Task: estimate the PET-OMAD-S (machine-learned potential) result for orthorhombic Li2TlGaSe4 (lithium thallium gallium selenide) [Aem2, no. 39].
Answer: atomic volume 25.0 A^3/atom

Task: estimate the rev-vdW-DF2 result for hexagonal RbAs4N3O6 [P6/mmm, no. 191].
Answer: atomic volume 16.7 A^3/atom

Task: estimate the MACE-MPA-0 (machine-learned potential) result for Mn4RuGe [Cmmm].
Answer: atomic volume 12.0 A^3/atom

Task: estimate the r²SCAN result for monoclinic Pb2Zr3O8 (lead zirconium oxide) [C2/m, no. 12] (+1.5% equibiaxial strain in (010)).
Answer: atomic volume 16.4 A^3/atom

Task: estimate the PET-MAD-S 1.6+D3(BJ) (machine-learned potential) result for C5H5Cl3Zr [P21/m] (at 1.5 GPa) (remark: doubtful: it relaxed to a cell whose proportions differ from the given one's by over 8%).
Answer: atomic volume 13.4 A^3/atom

Q: What does PBEsol give for rhombohedral Al7Sb5As2 [R3m, no. 160]?
A: The atomic volume is 27.5 A^3/atom.

Q: What does r²SCAN give for cubic RbBaRhF6 (rubidium barium rhodium fluoride) [F-43m, no. 216]?
A: The atomic volume is 15.6 A^3/atom.

Task: estimate the PBEsol result for orthorhombic LaLu2TaO7 (lanthanum lutetium tantalum oxide) [Cmcm, no. 63] (+1.5% equibiaxial strain in (001)).
Answer: atomic volume 13.4 A^3/atom

Task: estimate the r²SCAN+SOC result for AuCu2Li [I-4m2].
Answer: atomic volume 13.1 A^3/atom

Task: estimate the LAK result for δ-AuSn (ε_[0001] = -0.75%, uniaxial).
Answer: atomic volume 24.8 A^3/atom
When unstrained AuSn (P63/mmc) is measured, the volume is 22.35 Å³/atom (diffraction).

Task: estimate the PET-MAD-S 1.6 (machine-learned potential) result for hexagonal LaB4C4 [P-6m2, no. 187] (+1.2% equibiaxial strain in (0001)).
Answer: atomic volume 13.1 A^3/atom

Q: What does MACE-MPA-0 (machine-learned potential) give for Cr3Si-type V3Pt (ε_[111] = -1%, uniaxial)?
A: The atomic volume is 13.8 A^3/atom.
As measured, unstrained V3Pt (Pm-3n) has a volume of 13.95 Å³/atom (diffraction).

Task: estimate the r²SCAN+D3(BJ) result for CO2-III (remark: doubtful: two programs disagree under rVV10).
Answer: atomic volume 13.9 A^3/atom
When CO2 (Pa-3) is measured, the volume is 14.82 Å³/atom (150 K, diffraction).

Task: estimate the PET-MAD-S 1.6 (machine-learned potential) result for rhombohedral Ga3Al2P4Bi [R3m, no. 160].
Answer: atomic volume 22.3 A^3/atom

Task: estimate the HSE06+D3 result for orthorhombic C2Cl4N3P [Cmcm, no. 63] (ε_[001] = -3%, uniaxial).
Answer: atomic volume 20.0 A^3/atom

Task: estimate the r²SCAN result for cubic Na2IrBr6 (sodium iridium bromide) [Fm-3m, no. 225].
Answer: atomic volume 28.9 A^3/atom